cubic cesium strontium chloride
functional: PBE0
calculated energy band gap: 7.09 eV

elemental ruthenium (Ru) (Fm$\bar{3}$m, no. 225), (001) surface plane, 5.6 Å film
functional: LDA
calculated energy band gap: 0.00 eV
observed: bulk Ru (P63/mmc): band gap = 0 eV (a metal, no gap)

Mg$_5$Zn$_2$O$_7$ (C2/m, no. 12), (100) surface plane, 9.4 Å film
functional: PBEsol
calculated energy band gap: 2.04 eV

ordered Mg$_{0.5}$Hg$_{0.5}$S (R3m, no. 160), (11$\bar{2}$0) surface plane, 4.1 Å film
functional: HSE06@PBE
calculated energy band gap: 3.51 eV

IrPt (Pmmn), (010) surface, 11.6 Å film
functional: PBEsol
calculated energy band gap: 0.00 eV

Rb$_2$PdC$_2$ (P$\bar{3}$m1, no. 164), (11$\bar{2}$0) surface plane, 8.0 Å film
functional: HSE06@PBE
calculated energy band gap: 1.80 eV
observed: Rb2PdC2 (P-3m1): optical gap = 2.77 eV (at the absorption edge's inflection point, at an unstated temperature, by diffuse reflectance, on a powder)

KSr$_2$AsI$_2$ (P$\bar{6}$m2, no. 187), (11$\bar{2}$0) surface plane, 4.5 Å film
functional: HSE06@PBE
calculated energy band gap: 1.82 eV

ZrVWC$_2$ (R3m, no. 160), (11$\bar{2}$0) surface plane, 4.6 Å film
functional: r2SCAN
calculated energy band gap: 0.00 eV

ordered In$_{0.5}$Al$_{0.5}$N (R$\bar{3}$m, no. 166)
functional: LDA
calculated energy band gap: 1.66 eV
observed: In0.5Al0.5N (alloy, wurtzite, P63mc): optical gap = 2.56 eV (film, sputtered on sapphire, degenerate n-type 10^20-10^21 cm-3, Burstein-Moss shifted)

NaLiNb2O6 (R3)
functional: GW (G0W0@PBE)
calculated energy band gap: 4.62 eV

ordered GaTe$_{0.5}$Se$_{0.5}$ (P3m1, no. 156), sheet, 3 layers
functional: HSE06@PBE
calculated energy band gap: 1.36 eV
observed: GaTe0.5Se0.5 (alloy, monoclinic, C2/m): band gap = 1.8 eV (nanostructure, photoluminescence)

ordered InAs$_{0.75}$Sb$_{0.25}$ (P$\bar{4}$3m, no. 215)
functional: B3LYP
remark: doubtful: the run may have ended in a false, metastable or unconverged electronic or spin state
calculated energy band gap: 0.00 eV

massicot (plumbous oxide), sheet, 1 layer
functional: HSE06+D3(BJ)
calculated energy band gap: 3.70 eV
observed: bulk PbO (massicot, Pbcm): band gap = 2.8 eV

AlIn3P2Sb2 (Cm)
functional: PBEsol
calculated energy band gap: 0.00 eV

ordered CdS$_{0.5}$Se$_{0.5}$ (R3m, no. 160), (11$\bar{2}$0) surface plane, 4.2 Å film
functional: HSE06@PBE
calculated energy band gap: 2.85 eV

zinc-blende Si$_{0.5}$Ge$_{0.5}$, (110) surface plane, 9.9 Å film, hydrogen-capped
functional: HSEsol
calculated energy band gap: 1.68 eV
observed: Si0.5Ge0.5 (alloy, amorphous): optical gap = 1.45 eV (film, hydrogenated a-Si,Ge:H, about 50 at.% Ge, glow discharge, Tauc plot)

Mo2TaNbO8 (Cmm2)
functional: PBE
calculated energy band gap: 0.00 eV

(100) orthorhombic NbHfO4 surface (Pmmn), thickness t = 3.6 Å
functional: PW91
calculated energy band gap: 0.00 eV

aluminium diboride (AlB$_2$) (P6/mmm, no. 191)
functional: WC
calculated energy band gap: 0.00 eV

β-trisilicon tetranitride, (0001) surface plane, 7.3 Å film
functional: TPSS
calculated energy band gap: 2.06 eV
observed: bulk Si3N4 (amorphous): band gap = 5.0 eV (298 K)

InB$_2$N$_3$ (R$\bar{3}$c, no. 167)
functional: rev-vdW-DF2
calculated energy band gap: 2.07 eV

caesium bismuth bromide perovskite
functional: r2SCAN
calculated energy band gap: 2.80 eV
observed: band gap = 2.56 eV (undoped)

TiZrPTe$_2$ (C2/m, no. 12), sheet, 1 layer
functional: PBE+D3(BJ)
calculated energy band gap: 0.00 eV

PdAu3, (111) film, about 9 Å thick
functional: PBEsol
calculated energy band gap: 0.00 eV